| Formula | Symmetry | Case | Theory | Result | measured |
|---|---|---|---|---|---|
| Ti3Zn | P63/mmc | - | r²SCAN | bulk modulus 104 GPa | - |
| CaPt$_{2}$Al$_{3}$ | #12 | (11$\bar{3}$) surface | the study of adsorption in HSE06+D4 (starting from r2SCAN's structures) | adsorption energy of OH by HSE06+D4 -1.95 eV; adsorption energy of Cl by HSE06+D4 -2.11 eV; adsorption energy of Cl less that of OH by HSE06+D4 -0.16 eV | - |
| B35 iron monogermanide | - | (0001) surface | r²SCAN | adsorption energy of O by r2SCAN -0.14 eV | - |
| LiTa5Ru6 | Immm | (112) surface | r²SCAN | surface energy 2.55 J/m² | - |
| Mg2RhIn5 | Cmcm | (021) surface | r²SCAN | work function 3.88 eV | - |
| CuIn$_{3}$Se$_{5}$ | #1 | - | r2SCAN+rVV10 | flatness of the equilibrium shape 1.05; share of the equilibrium shape on its main form of face 20 % | - |
| NiAsO$_{4}$ | #109 | - | r2SCANh | formation energy -1.22 eV per atom | - |
| La2O2(O2) | C2/m | - | r²SCAN | bulk modulus 128 GPa | - |
| Ba3MgSb2O9 | P63/mmc | - | r2SCAN+rVV10 | formation energy -2.61 eV per atom | - |
| InGa$_{7}$Sb$_{8}$ | #216 | Mn$_{\mathrm{Ga}}$ | r2SCAN+rVV10, against HSE06's band edges | defect's acceptor level, above the valence-band top 0.12 eV; defect's deepest level, from the nearer band edge 0.12 eV | - |
| HfSnO4 | Cmmm | element: O, face: (0 1 0) | r²SCAN | energy of a vacancy of O in a face 3.34 eV | - |
| VPt$_{2}$Be | #123 | - | r²SCAN | volume 12.9 Å³ per atom | - |
| InAl$_{3}$P$_{4}$ | #215 | Fe$_{\mathrm{Al}}$ | the study of a defect (r2SCAN, against HSE06's band edges) | defect's formation energy in mid-gap, under the growth that favours it 1.52 eV | - |
| Hf$_{2}$SiAs$_{2}$Te | #115 | - | r²SCAN | formation energy -0.58 eV per atom | - |
| LiSc$_{4}$O$_{5}$ | #87 | - | r²SCAN | volume 10.5 Å³ per atom | - |
| Li2BaBi2 | I4/mmm | - | r2SCAN+rVV10 | formation energy -0.82 eV per atom | - |
| Mg3In2S6 | R3 | - | r²SCAN | formation energy -1.22 eV per atom | - |
| PrIrSn$_{2}$ | #71 | (001) surface | r²SCAN | work function 2.94 eV | - |
| TaNbO$_{5}$ | #62 | - | DD-r2SCANH with spin-orbit coupling | theoretical band gap 4.99 eV | - |
| Y2Fe17C2 | C2/m | - | r²SCAN | net magnetic moment 2.00 μB per atom | - |
| Mg$_{3}$HgO$_{4}$ | #221 | - | HSE06 with spin-orbit coupling where it matters, at 300 K | density-of-states mass of the electrons in HSE06 0.22 mₑ | - |
| Y$_{4}$N$_{3}$ | #166 | - | GGA-PBEsol | shear modulus 65 GPa; Young's modulus 163 GPa | - |
| CuPS | #62 | - | HSE | theoretical band gap 0.54 eV | - |
| Y3MgZn4 | R-3m | - | r2SCAN+rVV10 | bulk modulus 65 GPa | - |
| Cu2GaAlTe4 | I-4 | - | HSE | theoretical band gap 1.57 eV | Cu2GaAlTe4 (alloy, I-42d): band gap = 1.42 eV (nanostructure) |
| Fe$_{2}$Ni$_{5}$Ga | #69 | - | r²SCAN | density 8.82 g/cm³; energy above competing phases 30 meV/atom; cohesive energy 4.60 eV/atom; states at Fermi level 0.61 per eV per atom | - |
| orthorhombic perovskite CaVO$_{3}$ | - | (100) surface | GGA-PBEsol | surface energy 1.19 J/m² | - |
| Nb$_{4}$AlC$_{2}$ | #63 | (130) surface | r²SCAN | surface energy 2.17 J/m² | - |
| Sr3Ga3Ge2NbO14 | P321 | - | r²SCAN | electronic permittivity 3.45; lowest optical vibration at Γ 59 cm⁻¹; highest vibration at Γ, with the longitudinal shift 832 cm⁻¹ | - |
| MnFeCo2 | P4/mmm | dilute Ta solute | r²SCAN | heat of solution of Ta -0.78 eV; heat of solution of Ta at saturation -0.09 eV; change of volume by one atom of Ta 7.5 Å³ | - |
| Ga$_{2}$TeS$_{2}$ | #109 | - | an optimally tuned hybrid (PBE-based, with a spin-orbit correction) | theoretical excess of the least direct gap over the band gap, by the optimally tuned hybrid 0.09 eV | - |
| As₂₄Ga₃₁Sb₈Tc | #160 | - | r2SCAN+rVV10 | bulk modulus 69 GPa | - |